With r²SCAN+rVV10, we obtain for trigonal TiS2 (P-3m1, no. 164) a formation enthalpy of -1.60 eV/atom. When TiS2 (P-3m1) is measured, the formation enthalpy is -400.8 kJ/mol (298.15 K). With PET-OMAD-S (machine-learned potential), we obtain for tetragonal NaCsClI (P4/mmm, no. 123) a formation enthalpy of -1.55 eV/atom. Calculations on trigonal Pb3SnTi2O9 (P-3m1, no. 164) with PBE yield a formation enthalpy of -1.99 eV/atom. Calculations on cubic Ac2ZnSn (Fm-3m, no. 225) with PET-OMat-S (machine-learned potential) yield a formation enthalpy of -0.45 eV/atom. With LDA, we obtain for hexagonal Zr4InAlC2 (P-6m2, no. 187) (remark: doubtful: it includes the strain energy of another functional's geometry) a formation enthalpy of -0.74 eV/atom. With r2SCAN, we obtain for 10H-SiC (P3m1) a formation enthalpy of -0.36 eV/atom. Experimentally, SiC (phase not stated) has a formation enthalpy of -65.3 kJ/mol, or -0.338 eV/atom (298 K, marked uncertain). Calculations on In4Se3S (P3m1) with r²SCAN+D3(BJ) yield a formation enthalpy of -0.68 eV/atom. With PBEsol, we obtain for trigonal Co3Ni5Ge2Si2 (P3m1, no. 156) a formation enthalpy of -0.41 eV/atom. Calculations on hexagonal InGaSSe (P-6m2, no. 187) with MACE-MPA-0+D3(BJ) (machine-learned potential) yield a formation enthalpy of -0.56 eV/atom. With vdW-DF-C09, we obtain for orthorhombic Ir3VO8 (Cmmm, no. 65) (remark: doubtful: it includes the strain energy of another functional's geometry) a formation enthalpy of -1.45 eV/atom. With PBE, we obtain for tetragonal Sr2ZrHfO6 (P4/mmm, no. 123) a formation enthalpy of -3.32 eV/atom. With PBE, we obtain for orthorhombic HfSi3C2Ge2 (Cmm2, no. 35) a formation enthalpy of 0.19 eV/atom. With vdW-DF-cx, we obtain for monoclinic Co2NiSi6 (C2/c, no. 15) (remark: doubtful: it includes the strain energy of another functional's geometry) a formation enthalpy of -0.48 eV/atom. Calculations on trigonal MgPbSe2 (P3m1, no. 156) with revPBE yield a formation enthalpy of -0.78 eV/atom. Calculations on orthorhombic Ba3LaBi2 (Immm, no. 71) with r2SCAN yield a formation enthalpy of -0.93 eV/atom. With PBE, we obtain for cubic ScInN2 (Fd-3m, no. 227) a formation enthalpy of -0.74 eV/atom. With PET-OMat-S (machine-learned potential), we obtain for monoclinic Nb3W3Co6Pt (Cm, no. 8) a formation enthalpy of -0.14 eV/atom. With PBE+D3(BJ), we obtain for hexagonal Al4N3P (P-6m2, no. 187) a formation enthalpy of -0.10 eV/atom. With PBEsol, we obtain for trigonal Fe2Te3 (P-31c, no. 163) (remark: doubtful) a formation enthalpy of -0.11 eV/atom. With AM05, we obtain for monoclinic In3P2As (Cm, no. 8) (remark: doubtful: it includes the strain energy of another functional's geometry) a formation enthalpy of -0.20 eV/atom. Calculations on orthorhombic AgVOSe (Pmm2, no. 25) with PBEsol yield a formation enthalpy of -0.78 eV/atom. With LDA, we obtain for Cd2Hg3S3Se2 (R3m) a formation enthalpy of -0.38 eV/atom. With rev-vdW-DF2, we obtain for tetragonal ZnSnO2 (P4mm, no. 99) a formation enthalpy of -1.29 eV/atom. With LDA, we obtain for cubic TiMo (Pm-3m, no. 221) a formation enthalpy of -0.08 eV/atom. With PBE+rVV10L, we obtain for Lu2LaAlO6 (I4/m) (remark: doubtful: it includes the strain energy of another functional's geometry) a formation enthalpy of -2.96 eV/atom. Calculations on quartz (SiO2) (P3121, no. 152) with PBE yield a formation enthalpy of -2.80 eV/atom. In the lab, it shows a formation enthalpy of -910.9 kJ/mol (298 K, Kubaschewski thermochemical tables). Calculations on NaTl-type LiIn with SevenNet-l3i5 (machine-learned potential) yield a formation enthalpy of -0.27 eV/atom. With SevenNet-l3i5 (machine-learned potential), we obtain for trigonal InAlNSb (P3m1, no. 156) a formation enthalpy of 0.01 eV/atom. With LDA, we obtain for GaB3N2Sb2 (Pmm2) (remark: doubtful: it includes the strain energy of another functional's geometry) a formation enthalpy of 0.34 eV/atom. With MACE-MPA-0 (machine-learned potential), we obtain for orthorhombic ScNbH2 (Pmmm, no. 47) a formation enthalpy of -0.34 eV/atom. With r2SCAN, we obtain for Ca2TiSnO6 (Amm2) (remark: doubtful: it includes the strain energy of another functional's geometry) a formation enthalpy of -2.90 eV/atom. With LDA, we obtain for cristobalite-type BAsO4 (I-4) a formation enthalpy of -1.85 eV/atom.